Computed values

* Cd$_{2}$Cl$_{7}$K$_{3}$ (I4/mmm), constrained to the K$_{3}$Mn$_{2}$Cl$_{7}$ lattice: DFT (PBE) average nearest-neighbour interatomic distance 2.710 Å, ⟨d$_{NN}$⟩ (Cd site, 6-fold coordination) 2.566 Å
* AlBN$_{2}$ (P3m1): GW (G0W0 from PBE) theoretical energy band gap 5.61 eV
* Sr3ZrTi2O9 (P-3m1): DFT (PBEsol) lattice parameter a 5.614 Å, c lattice constant 6.898 Å, theoretical density 5.237 g/cm3, average nearest-neighbour interatomic distance 2.118 Å, d$_{min}$(Sr–first shell) 2.761 Å, maximum distance from Sr to its first-shell neighbors 2.888 Å
* AlAs$_{2}$In$_{2}$P (Imm2): rev-vdW-DF2 volume per atom 26.2 Å³/atom
* zinc-blende aluminum arsenide, (001) in-plane biaxial strain of +2.25%: GFN1-xTB (tight binding) volume per atom 22.0 Å³/atom [lab value: unstrained AlAs (F-43m): volume = 22.67 Å³/atom (diffraction)]
* Fe3SSe2 (P4/nmm): DFT-LDA theoretical energy band gap 0.00 eV
* PbSe$_{2}$Zn (P3m1): HSE06@PBE theoretical minimum direct band gap 1.417 eV
* spinel Fe$_{2}$GeO$_{4}$, under 3 GPa: hybrid DFT (HSE06) net magnetic moment μ 1.14 μB per atom
* Ni$_{2}$PdPt (C2/m): DFT (PBE) net magnetic moment μ 0.51 μB per atom
* ordered In$_{0.5}$Ga$_{0.5}$S, sheet, +3% in-plane uniaxial strain perpendicular to the shortest lattice vector: DFT (PBEsol) (remark: doubtful) electron affinity (EA) 4.43 eV
* ordered Sn$_{0.25}$Si$_{0.25}$Ge$_{0.5}$ (R3m), uniaxial [0001] strain of +1.6%, laterally clamped: PET-MAD-S 1.6 (machine-learned potential) energy difference ΔE with respect to the unstrained lattice 2.396 meV per atom, σ (uniaxial, tension positive) 1.895 GPa
* C$_{4}$HfTa$_{3}$ (C2/m), (100) in-plane biaxial strain of -2%: DFT (PBE) density of states N(E) averaged over approximately E$_{F}$ ± 0.2 eV 0.273 states/eV per atom
* MoSSe (P-3m1), (0001) in-plane biaxial strain of -4.5%: GFN1-xTB (tight binding) (remark: doubtful: it relaxed to a cell whose proportions differ from the given one's by over 8%) volume per atom 17.7 Å³/atom
* Hf$_{2}$O$_{8}$TiV (Cm), under biaxial strain of +2% in the (100) plane, other dimensions fixed: DFT (r2SCAN) average nearest-neighbour interatomic distance 1.904 Å, d$_{min}$(V–first shell) 1.742 Å, maximum distance from V to its first-shell neighbors 2.242 Å
* In$_{3}$Si$_{2}$Y (P6/mmm): DFT-LDA density of states N(E) averaged over approximately E$_{F}$ ± 0.2 eV 0.589 states/eV per atom
* Ag$_{5}$Ni$_{4}$Sn$_{3}$ (P3m1): DFT (PBE) density of states N(E) averaged over approximately E$_{F}$ ± 0.4 eV 0.538 states/eV per atom